DFT results

* trigonal ordered Mg0.25Cd0.25Zn0.5O (space group P3m1), P3m1 site ordering, fraction of unlike pairs = 40%: RPBE computed bandgap 0.6 eV
* rocksalt HfN (space group Fm-3m), biaxially strained by +2.25% in the (001) plane: PBE+rVV10L computed bandgap 0.0 eV [experiment: unstrained HfN (Fm-3m): band gap = 0 eV (a metal, no gap)]
* PbTi2SnO6 (space group P4/mmm): PBE computed bandgap 1.3 eV
* rhombohedral NaCrSe2 (sodium chromium selenide) (space group R-3m), under uniaxial strain of -0.75% in the [1-100] direction: PBEsol computed bandgap 0.7 eV
* YPd3Ge (space group P4mm), +3% biaxial strain in the (001) plane, other dimensions held: r2SCAN computed bandgap 0.0 eV
* rocksalt BaTe, under uniaxial strain of +2.4% in the [001] direction: rSCAN computed bandgap 1.8 eV
* In2GaN3 (space group P-3m1), +2.25% biaxial strain in the (10-10) plane: r2SCAN computed bandgap 0.9 eV
* MgAl2SiO6 (space group P-3m1), +3% biaxial strain in the (0001) plane: PBE+D3(BJ) computed bandgap 0.7 eV
* rhombohedral In5Cl9 (indium chloride) (space group R-3c), (0001) plane strained biaxially by +2.4%, remaining dimensions unchanged: HSE06 computed bandgap 3.7 eV
* TaNb3C4 (space group C2/m): r2SCAN computed bandgap 0.0 eV
* rhombohedral ordered GaP0.875As0.125 (space group R3): HSE06@PBE computed bandgap 0.6 eV
* Zr3Si3N8 (space group P-6), +1.6% biaxial strain in the (0001) plane, other dimensions held: vdW-DF-cx computed bandgap 2.0 eV
* rhombohedral AsSbSTe2 (space group R3m), external pressure of 3 GPa: HSE06@PBE (remark: doubtful: the step to a band edge, which was taken from another method's bands, may not hold here) computed bandgap 0.2 eV
* cubic BaZrO3 (space group Pm-3m), ε = +1.6% along [111], all other strain components zero: GW (G₀W₀@PBE) computed bandgap 4.6 eV [experiment: unstrained BaZrO3 (cubic perovskite, Pm-3m): band gap = 4.74 eV (UV-visible transmittance)]
* paraelectric SnPS3, (001) plane strained biaxially by +1.5%, remaining dimensions unchanged: PBE0@PBE computed bandgap 3.3 eV
* Y2In3AlN6 (space group Amm2): MS2 computed bandgap 0.6 eV